{"compound": "In2GaAlO6", "space_group": "P-6m2", "system": "+3% uniaxial strain along [11-20]", "method": "HSE06+D3(BJ)-ATM", "theoretical VBM–CBM gap [eV]": 3.67}
{"compound": "pseudocubic CdIn₂Se₄", "system": "+4.5% [110]/[001] shear strain", "method": "DFT-PBEsol", "remark": "doubtful", "static dielectric constant": 11.9}
{"compound": "Al1 Ga3 In2 Sb6", "space_group": "P3m1", "method": "PBE+D3(BJ)", "average volume per atom [Å³/atom]": 31.4}
{"compound": "KNaH2Se2", "space_group": "Pm", "method": "revPBE", "hole effective mass (harmonic mean over directions) [mₑ]": 0.817}
{"compound": "N4 Nb3 Ta1", "space_group": "Pm", "system": "uniaxial strain ∥ [010]: -0.5%", "method": "DFT-PBE", "a-axis length [Å]": 5.665, "unit-cell edge length b [Å]": 3.208, "c-axis length [Å]": 5.742, "D_calc [g cm⁻³]": 8.206, "mean nearest-neighbour distance [Å]": 2.052}
{"compound": "Al1 O4 P1", "space_group": "P2₁", "system": "biaxial ε∥ = +3%, (010) plane", "method": "HSE06@PBE", "theoretical minimum direct energy gap [eV]": 7.151}
{"compound": "C1 Cd2 Na4 S2", "space_group": "P4/mmm", "method": "PET-MAD-S 1.6 (machine-learned potential)", "average volume per atom [Å³/atom]": 20.5}
{"compound": "C1 Si1", "space_group": "Pmm2", "method": "GFN1-xTB (tight binding)", "average volume per atom [Å³/atom]": 11.6, "measured": "C1 Si1 (R3m): volume 10.33 Å³/atom (diffraction)"}
{"compound": "C2 N3 Ti5", "space_group": "I4/mmm", "system": "biaxial ε∥ = +0.5%, (110) plane", "method": "DFT-PBEsol", "a-axis length [Å]": 3.001, "c-axis length [Å]": 21.30, "D_calc [g cm⁻³]": 5.287, "mean nearest-neighbour distance [Å]": 2.114, "shortest C nearest-neighbour distance [Å]": 2.114, "longest C–neighbour distance in the first coordination sphere [Å]": 2.138}
{"compound": "In1 Te1", "space_group": "P6₃/mmc", "method": "PBE+D3(BJ)", "Hill shear modulus [GPa]": 12.77, "Young's modulus (Voigt–Reuss–Hill average) [GPa]": 32.30, "stiffness matrix element C11 [GPa]": 49.99, "stiffness matrix element C12 [GPa]": 16.32, "stiffness matrix element C13 [GPa]": 10.65}
{"compound": "C54-TiSi₂", "method": "DFT (LDA)", "longest Si–neighbour distance in the first coordination sphere [Å]": 2.748}
{"compound": "Cu12 Ge1 Si1 Sn2", "space_group": "Fmm2", "system": "biaxial ε∥ = -3%, (010) plane", "method": "DFT-PBE", "average DOS within approximately ±0.4 eV of the Fermi level [states/eV per atom]": 0.255, "average in-plane stress (tensile positive) [GPa]": -3.904}
{"compound": "Sb2 Se3", "space_group": "C2/m", "method": "PET-OMAD-S+D3(BJ) (machine-learned potential)", "average volume per atom [Å³/atom]": 24.3, "measured": "Sb2 Se3 (Pnma): volume 27.09 Å³/atom (diffraction)"}
{"compound": "In1 Li1 O2", "space_group": "R-3m", "method": "DFT-PBE", "lowest zone-center optical phonon frequency (negative if imaginary) [cm⁻¹]": 59.69}
{"compound": "N6 Nb2 Ta2 Ti1 W1", "space_group": "P-6", "method": "DFT-PBE", "enthalpy of formation [eV atom⁻¹]": -1.10}
{"compound": "Ge1 Pd2 Si1", "space_group": "P2₁/m", "system": "biaxial ε∥ = +1.5%, (010) plane", "method": "DFT (r2SCAN)", "average DOS within approximately ±0.2 eV of the Fermi level [states/eV per atom]": 0.258}
{"compound": "CoPtPd2Si4", "space_group": "Pm", "system": "+1.5% uniaxial strain along [001]", "method": "MACE-MPA-0 (machine-learned potential)", "average volume per atom [Å³/atom]": 14.2}
{"compound": "WC-type NbN", "method": "WC", "average DOS within approximately ±0.2 eV of the Fermi level [states/eV per atom]": 0.117}
{"compound": "In2Ga2AsSb3", "space_group": "R3m", "method": "revPBE", "average volume per atom [Å³/atom]": 32.7}
{"compound": "Hf1 S2 Se2 Zr1", "system": "2D slab, isotropic in-plane strain of +2%", "method": "HSE06@PBE", "remark": "doubtful", "electron affinity [eV]": 4.67}
{"compound": "Hf1 O6 Ru1 Sr2", "space_group": "C2/m", "method": "RPBE", "average DOS within approximately ±0.2 eV of the Fermi level [states/eV per atom]": 0.268, "electron spin polarization in an energy window around EF [%]": -99.06, "maximum local spin moment [μ_B]": 1.404}
{"compound": "low kalsilite (KAlSiO₄)", "system": "biaxial ε∥ = -2%, (11-20) plane", "method": "DFT-PBEsol", "c-axis length [Å]": 8.631, "D_calc [g cm⁻³]": 2.663, "mean nearest-neighbour distance [Å]": 1.817, "shortest K nearest-neighbour distance [Å]": 2.885, "longest K–neighbour distance in the first coordination sphere [Å]": 2.979, "strain component in the direction normal to (11-20) [%]": 1.205, "measured": "unstrained KAlSiO4 (kalsilite, P63): c = 8.703 Å (298 K, X-ray diffraction); unstrained KAlSiO4 (kalsilite, hexagonal, P63): density 2.61 g/cm³ (specific gravity of mineral)"}
{"compound": "Mg4ZrN4", "space_group": "P-43m", "system": "+1.5% biaxial strain in the (001) plane", "method": "PET-OMAD-S (machine-learned potential)", "strain energy [meV/atom]": 4.723, "average in-plane stress (tensile positive) [GPa]": 3.764}
{"compound": "Pb1 Si14 Sn1", "space_group": "P-42m", "method": "DFT (LDA)", "enthalpy of formation [eV atom⁻¹]": 0.11}
{"compound": "Al3 Ga1 P2 Sb2", "space_group": "P-4m2", "system": "biaxial ε∥ = +3%, (001) plane", "method": "DFT-PBE", "strain component in the direction normal to (001) [%]": -3.093}
{"compound": "Mo1 N2 W1", "space_group": "P3m1", "method": "SevenNet-0 (machine-learned potential)", "average volume per atom [Å³/atom]": 10.3}
{"compound": "Ni1 Ru1 Si2", "space_group": "P4/mmm", "system": "P = 3 GPa", "method": "DFT-PBEsol", "remark": "without LO-TO splitting", "maximum zone-center phonon frequency (no LO-TO splitting) [cm⁻¹]": 460}
{"compound": "Ba3SrZr2O8", "space_group": "Amm2", "system": "+3% uniaxial strain along [001]", "method": "DFT-PBEsol", "remark": "doubtful", "CBM effective mass [mₑ]": 0.52}
{"compound": "cubic CaF₂", "method": "GW (G₀W₀@PBE)", "theoretical minimum direct energy gap [eV]": 10.95, "measured": "smallest direct gap 12.1 eV (far-UV reflectance)"}
{"compound": "ReCuPt4Ga2", "space_group": "R-3m", "method": "DFT-PBEsol", "remark": "doubtful", "average DOS within approximately ±0.2 eV of the Fermi level [states/eV per atom]": 0.763, "maximum local spin moment [μ_B]": 0.367}
{"compound": "Au2CuSn3", "space_group": "R-3c", "system": "at 3 GPa", "method": "DFT (r2SCAN)", "remark": "doubtful: the average over energy may be far from the value at the Fermi level itself, and can even change the other way", "average DOS within approximately ±0.4 eV of the Fermi level [states/eV per atom]": 0.321}
{"compound": "Hf2 O8 Ti1 Zr1", "space_group": "Pmm2", "system": "uniaxial strain ∥ [100]: +3%", "method": "DFT-PBE", "strain energy [meV/atom]": 8.752, "longitudinal stress in uniaxial tension (+) or compression (−) [GPa]": 6.994}